{"formula": "Mg₆Cd₂SeS₇", "sg": "I4/mmm, #139", "xc": "r2SCAN", "volume [Å^3/atom]": 18.8}
{"formula": "ZnBe₃Te₄", "sg": "I4̄3m, #217", "xc": "r2SCAN", "volume [Å^3/atom]": 24.0}
{"formula": "TaVP₄", "sg": "C2/m, #12", "xc": "r2SCAN", "volume [Å^3/atom]": 14.8}
{"formula": "CuAsTe₂", "sg": "Cc, #9", "xc": "r2SCAN+rVV10", "volume [Å^3/atom]": 27.6}
{"formula": "CaLaO₂(O₂)", "sg": "Cm, #8", "xc": "r2SCAN", "volume [Å^3/atom]": 15.4}
{"formula": "CuAlTe2", "sg": "I-42d", "xc": "r2SCAN", "volume [Å^3/atom]": 27.6}
{"formula": "CuAu-ordered CuInTe₂", "xc": "r2SCAN", "volume [Å^3/atom]": 30.4, "experimental value": "CuInTe2 (I-42d): volume 29.33 Å³/atom (diffraction)"}
{"formula": "Hf₃Be₄C₅", "sg": "R3̄m, #166", "xc": "r2SCAN", "volume [Å^3/atom]": 9.7}
{"formula": "Gd2Mn2Ni5Cu3", "sg": "R3m", "xc": "r2SCAN", "volume [Å^3/atom]": 14.1}
{"formula": "Ca₃Sb₂", "sg": "Pnma, #62", "xc": "r2SCAN", "volume [Å^3/atom]": 32.3}
{"formula": "SnTaS₂", "sg": "R3̄m, #166", "xc": "r2SCAN", "volume [Å^3/atom]": 21.3, "experimental value": "SnTaS2 (P63/mmc): volume 20.49 Å³/atom (diffraction)"}
{"formula": "IrOs₂SbTe₅", "sg": "Pnma, #62", "xc": "r2SCAN", "volume [Å^3/atom]": 23.6}